| Compound | Symmetry | Functional | Cell volume per atom [Å^3/atom] | experiment |
|---|---|---|---|---|
| tricalcium orthophosphate (Ca3(PO4)2) | R-3m | r²SCAN | 11.4 | volume 11.42 Å³/atom (diffraction) |